Calculated properties

| compound | symmetry | lab value | theory | volume [Å³ per atom] |
|---|---|---|---|---|
| MgAgAs-type LuAuSn | - | volume = 23.58 Å³/atom (diffraction) | PET-OMAD-S (machine-learned potential) | 24 |
| MnBi$_{2}$Se$_{2}$Te$_{2}$ | R$\bar{3}$m | - | CHGNet 0.3.0+D3(BJ) (machine-learned potential) | 28 |
| Ge$_{3}$Si$_{3}$N$_{8}$ | Pm | - | MACE-MPA-0 (machine-learned potential) | 12 |
| Sn$_{2}$CGe | Pmn2$_{1}$ | - | r²SCAN | 22 |